Computed values

PET-OMat-S (machine-learned potential) gives a neutral vacancy on the Ni sublattice (V_Ni) (4-fold site) in Ni5 Pd1 Se8 (#119) (relative to the pure elements, supercell of 28 atoms) an E_f of 0.6 eV.
MS-B86bl gives Co4 Ge1 Si1 Sn2 Zn4 (#44) a DOS within ~0.4 eV of E_F of 0.563 states/eV per atom.
PBEsol predicts that the neutral Sr self-interstitial (Sr_i) in Ba2 Cu1 Sr2 (#123) (30 atoms per supercell) (remark: doubtful: the cell, or its vacuum, may be too small for this result) has a DOS within ~0.4 eV of E_F of 1.248 states/eV per atom.
HSE06 predicts that Cl3 Fr1 Tl1 (#225) has a calculated band gap E_g of 2.1 eV.
HISS predicts that a neutral vacancy on the Pd sublattice (V_Pd) (13-fold site) in B1 La2 Pd4 Rh2 (#123) (36 atoms per supercell) has a DOS within ~0.4 eV of E_F of 0.155 states/eV per atom.
r2SCAN gives a (110) slab of Co1 Cr1 Ti2 (#225) (film 6.3 angstroms in thickness) (remark: doubtful) a surface energy σ of 2.0 J m-2.
TASK predicts that Ba1 F6 Pb1 Sr1 (#44) has an electron effective mass m* of 1.07 m0.
PBEsol predicts that Ba1 Br2 H1 (#6) has an isotropic shear modulus μ (Hill approximation) of 6.69 GPa, a VRH Young's modulus of 17.93 GPa, a Poisson's ratio (Voigt–Reuss–Hill average) of 0.339, a longitudinal acoustic velocity (polycrystalline average) of 2.548 km s⁻¹, a speed of sound (shear waves, polycrystal) of 1.256 km s⁻¹ and an elastic-constant Debye temperature T_D of 136.4 K.
PBEsol gives neutral Al on the Ta site (Al_Ta) in Al3 Ru5 Ta2 (#2) (relative to the pure elements, supercell of 30 atoms) an E_f of 0.1 eV.
HSE06 predicts that Ni at the Al position (Ni_Al) in orthorhombic silver aluminate (1-in-8 replacement) has a calculated width of the largest electronic gap close to E_F of 2.292 eV, a calculated HOMO-LUMO energy gap ΔE_HL of 2.292 eV, a total spin moment m_s of the cell of 3 μ_B and a maximum spin magnetic moment on a single atom of 2.056 μ_B. Experimentally, undoped AgAlO2 (Pna21) has a band gap of 2.95 eV (powder).
r2SCAN gives a (001)-oriented film of Ag1 B1 S2 (thickness ≈ 9 Å, indices referred to the ordered cell, Se substituted for the outermost S) an electron affinity χ of 4.1 eV.
HSE06 predicts that a (10-10) slab of Ag1 Al3 Cu1 (#164) (film 11.0 angstroms in thickness) (remark: doubtful: it includes the strain energy of another functional's geometry) has a surface energy σ of 1.2 J m-2.
LDA gives a (010) slab of Mg2 Se3 Te1 Zn2 (#8) (film 8.3 angstroms in thickness) a calculated band gap E_g of 2.1 eV.
HSE06 gives a (100) slab of Cl1 Mn1 O3 Sr2 (#129) (film 5.8 angstroms in thickness) a magnetic moment of 0.6 Bohr magnetons per atom.
PBEsol predicts that a neutral vacancy on the Si sublattice (V_Si) in Ge1 Si4 (#88) (in the silicon-rich limit, using a cell of 40 atoms) has an E_f of 3.3 eV.
PBEsol predicts that a (111) film of WMo (about 7 Å thick, with Ta for the outermost W) has a vacuum work function of 3.8 eV.
r2SCAN predicts that a (10-10) slab of Ca2 Pd3 Sb1 (#194) (film 14.5 angstroms in thickness) has a surface energy σ of 1.0 J m-2.
PBEsol gives HfTa4Sb4 (I4/m) an enthalpy of formation of -0.2 eV per atom.
HSE06 predicts that the (11-20) surface of PbSnSe2 (R-3m) (10.6 Å film) has a vacuum work function of 4.2 eV.
HSE06 predicts that a (110) slab of C1 La6 N2 (#2) (film 6.2 angstroms in thickness) has a DOS within ~0.2 eV of E_F of 0.733 states/eV per atom.
r2SCAN predicts that a (101) slab of Al3 Fe1 Rh2 (#123) (film 8.3 angstroms in thickness) has a vacuum work function of 4.1 eV.
LDA predicts that Sn substituting for In in AuCuIn (I4mm) (11.1% Sn) has a DOS within ~0.4 eV of E_F of 0.306 states/eV per atom.
r2SCAN gives Cu3 Ge5 K2 O14 (#2) a lattice parameter a of 6.236 Å, a lattice parameter b of 7.184 Å and a cell length c of 7.855 Å. Experiment gives it a = 6.186, b = 7.148, c = 7.849 Å (single crystal, single-crystal X-ray diffraction, on the paper's own axes).
HSE06+D3(BJ) predicts that As substituting for C (site 3 of 3) in AgC4N3 (Ima2) (1 in 32) has a calculated HOMO-LUMO energy gap ΔE_HL of 1.345 eV, a total spin moment m_s of the cell of 1 μ_B and a maximum spin magnetic moment on a single atom of 0.410 μ_B.